DFT results

| formula | symmetry | system | experimental value | method | remark | result |
|---|---|---|---|---|---|---|
| GeSiO4 | P-421m | (100) surface, 4.4 Å film | - | HSE06@PBE | - | computed energy band gap 5.7 eV |
| Zn2SnGeO6 | C2/m | - | - | rigid-ion Morse (force field) | - | speed of sound (shear waves, polycrystal) 3.617 km s⁻¹; θD^el 531.9 K |
| InGaNAs (11-20) | P3m1 | t_film = 5.3 Å | - | LDA | - | average distance from each atom to its closest neighbor 2.129 Å; extent of the slab's atomic coordinates along the surface normal 4.629 Å; minimum atomic pair distance r_min 1.872 Å |
| ordered SnS1.5Se0.5 | Cm | atomically thin sheet, 2 layers thick | - | r2SCAN+D3(BJ) | - | average distance from each atom to its closest neighbor 2.592 Å; distance between the outermost atomic planes 9.131 Å; average interlayer spacing 6.055 Å |
| β-gallium monosulfide | P63/mmc | atomically thin sheet, 2 layers thick | bulk GaS (hexagonal layered, P63/mmc): smallest direct gap = 3.1 eV | PBE+D3(BJ) | - | computed Eg^dir 2.205 eV |
| 3R-molybdenum(IV) selenide | - | atomically thin sheet, 1-layer-thick film | - | HSE06@PBE | - | CBM depth below vacuum 3.3 eV |
| ordered ZrSe0.5Te1.5 | P3m1 | neutral tellurium vacancy defect (Vac_Te) (site 3 of 3), 24-site supercell, all Δμ = 0 relative to the elemental phases | - | PBE+D3(BJ) | - | formation enthalpy 1.6 eV |
| ordered Cd0.75Hg0.25Se | P3m1 | gold on the cadmium site (Au_Cd) (site 1 of 3), site fraction 1/12 | - | PBEsol | - | substitution energy 1.9 eV |
| TiNbO4 (100) | Cmmm | t_film = 6.7 Å | - | optB88-vdW | - | electron work function 5.1 eV |
| ordered Sn0.25Si0.75C | P-43m | nitrogen on the carbon site (N_C), site fraction 1/16 | - | r2SCAN | - | computed largest gap near EF 1.703 eV; computed electronic gap between occupied and empty levels 0.000 eV |
| B-tantalum(V) oxide (001) | - | t_film = 5.4 Å | bulk Ta2O5 (Amm2): band gap = 4.0 eV (powder, diffuse reflectance) | HSEsol | - | computed Eg^dir 4.186 eV |
| ordered Zr0.5Hf0.5Cl3 | P-31m | - | - | rev-vdW-DF2 | - | enthalpy of formation -1.9 eV atom⁻¹ |
| CrMn3Te4 (10-10) | P-3m1 | t_film = 3.6 Å | - | PBEsol | not the ground state | electron work function 4.4 eV |
| HfZrTi2N4 | I4/mmm | (100) surface, 8.8 Å film | - | PBEsol | - | DOS near EF (about ±0.2 eV) 0.484 states/eV per atom |
| Ir4PdPtNi2Si8 | Cm | - | - | PBE | - | density 10.34 g/cm^3; average distance from each atom to its closest neighbor 2.393 Å; lattice constant a 10.88 Å; b lattice parameter 6.910 Å; lattice parameter c 8.105 Å; β angle of the conventional unit cell 131.8 ° |
| Pt2Mo-type VNi2 (010) | - | t_film = 8.8 Å | - | MACE-MPA-0 (machine-learned potential) | - | surface energy per unit area 2.9 J/m² |
| MoSeTe | P63mc | atomically thin sheet, 1-layer-thick film | - | MS2 | doubtful | ionization potential 5.7 eV |
| zirconium mononitride (10-10) | P63/mmc | t_film = 8.2 Å | - | PBE | doubtful: it includes the strain energy of another functional's geometry | surface energy per unit area 2.0 J/m² |
| Zr2Sn2S4TeSe3 | - | sheet | - | PBE | doubtful | electron work function 5.8 eV |
| Hg3Te2Br2 | I213 | antimony on the tellurium site (Sb_Te), site fraction 1/8 | - | PBEsol | doubtful | net spin magnetic moment per cell 0.997 Bohr magnetons |
| Pb5SnSe6 (010) | C2/m | t_film = 12.9 Å | - | PBEsol | - | average distance from each atom to its closest neighbor 2.851 Å; extent of the slab's atomic coordinates along the surface normal 10.65 Å; minimum atomic pair distance r_min 2.775 Å |
| nickeline (nickel monoarsenide) | - | neutral nickel vacancy defect (Vac_Ni), 32-atom simulation cell, Ni-rich chemical potentials | - | r2SCAN | doubtful: it includes the strain energy of another functional's geometry | formation enthalpy 0.9 eV |
| GeSn2S3Se3 | Cm | - | - | r2SCAN+rVV10 | doubtful | directional harmonic mean hole mass ⟨1/mh*⟩⁻¹ 0.879 m_0 |
| NiSi2 | Fm-3m | (111) surface, 6.2 Å film | - | LDA | - | DOS near EF (about ±0.2 eV) 0.438 states/eV per atom |
| NbGeSb | P4/nmm | bismuth on the antimony site (Bi_Sb), site fraction 1/8 | - | PBEsol | - | DOS near EF (about ±0.4 eV) 0.275 states/eV per atom |
| CoSBr | Pmmn | - | - | vdW-DF-cx | - | DOS near EF (about ±0.2 eV) 0.261 states/eV per atom |
| Pt2GeSi | - | (001) film, about 11 Å thick (on the ordered crystal's own axes), with Sn for the outermost Si | - | vdW-DF-C09 | - | DOS near EF (about ±0.2 eV) 0.254 states/eV per atom |
| WMoSe4 | C2/m | sheet, 1 layer | - | r2SCAN | - | ionization potential 5.4 eV |
| GeIn2Te4 | - | atomically thin sheet | - | MS2 | - | electron work function 5.2 eV |
| BeCd3S2Se2 | P3m1 | neutral sulfur on the selenium site (S_Se) (next to 3 Be and 1 Cd), 32 atoms/cell | - | PBE0@PBE | - | computed largest gap near EF 2.465 eV; computed electronic gap between occupied and empty levels 2.465 eV |
| InTaS2Se2 | P21/c | (001) surface, 12.7 Å film | - | r2SCAN | - | CBM depth below vacuum 5.7 eV |
| 6H-ZnS | P63mc | (10-10) surface, 7.8 Å film | - | r2SCAN+D3(BJ)-ATM | doubtful: it includes the strain energy of another functional's geometry | surface energy per unit area 1.0 J/m² |